Calculated properties

r²SCAN+D3(BJ)-ATM run on Cs2 Na2 Te4 Ti1 in No. 21 finished: volume = 42 Å³ per atom
PET-OMAD-S (machine-learned potential) run on Cs1 Ga1 Se4 Zn2 in No. 23 finished: volume = 30 Å³ per atom
vdW-DF2 run on Br4 Cd1 K2 in No. 12 finished: volume = 34 Å³ per atom
r2SCAN meta-GGA run on Ag2 Ba1 Y1 in No. 123 finished: volume = 28 Å³ per atom
r²SCAN+D3(BJ) run on ZrTiSe4 in P2/m, -3% biaxial strain in the (100) plane finished: volume = 23 Å³ per atom [lab value: unstrained ZrTiSe4 (P2/m): volume = 23.13 Å³/atom (diffraction)]
N12 run on Al1 Rh1 Ti2 in No. 123 finished: volume = 15 Å³ per atom
MACE-MPA-0 (machine-learned potential) run on CaBi2O6 in P-31m, -1% biaxial strain in the (0001) plane finished: volume = 15 Å³ per atom
WC run on Ag1 Cd1 Sn2 Sr1 in No. 119 finished: volume = 26 Å³ per atom
PET-OMAD-S (machine-learned potential) run on Al2 As1 Ga2 P3 in No. 156 finished: volume = 21 Å³ per atom
r2SCAN meta-GGA run on VP4 in C2/c finished: volume = 16 Å³ per atom
HSE06 hybrid DFT run on Fe1 Ga1 In1 Mn1 in No. 47, biaxial ε∥ = -2%, (010) plane finished: volume = 16 Å³ per atom
PET-MAD-S 1.6 (machine-learned potential) run on LaRhAsF in P4/nmm finished: volume = 18 Å³ per atom
optB86b-vdW run on Mg2Pb3S5 in R-3m finished: volume = 23 Å³ per atom
r2SCAN meta-GGA run on F6 In1 Sb1 V1 in No. 143 (remark: doubtful: two programs disagree under PBEsol) finished: volume = 18 Å³ per atom
r²SCAN+SOC run on Rh3 Zn1 in No. 123 finished: volume = 14 Å³ per atom
r²SCAN-L run on wurtzite MgSe in P63mc finished: volume = 26 Å³ per atom
DFT (PBEsol) run on Ag2 Hg1 S2 Se1 Sn1 Te1 in No. 1 finished: volume = 27 Å³ per atom
r²SCAN+rVV10 run on trigonal selenium finished: volume = 27 Å³ per atom [lab value: volume = 26.10 Å³/atom (diffraction)]
HSE12s run on Pd5 Ti3 in No. 123, biaxial ε∥ = +0.8%, (110) plane finished: volume = 15 Å³ per atom
r2SCAN meta-GGA run on Br1 Cl3 Fr6 H2 in No. 8 finished: volume = 43 Å³ per atom
DFT (PBEsol) run on scheelite strontium tungstate in No. 88, -1.6% [110] uniaxial strain finished: volume = 14 Å³ per atom
r2SCAN meta-GGA run on Na2 Ra1 S4 Si1 in No. 121 finished: volume = 25 Å³ per atom
HISS run on Co1 Na2 O4 Sn1 in No. 10 finished: volume = 11 Å³ per atom
AM05 run on LiO in P-62m, at 9 GPa finished: volume = 8 Å³ per atom [lab value: LiO (P63/mmc) at ambient pressure: volume = 8.47 Å³/atom (diffraction)]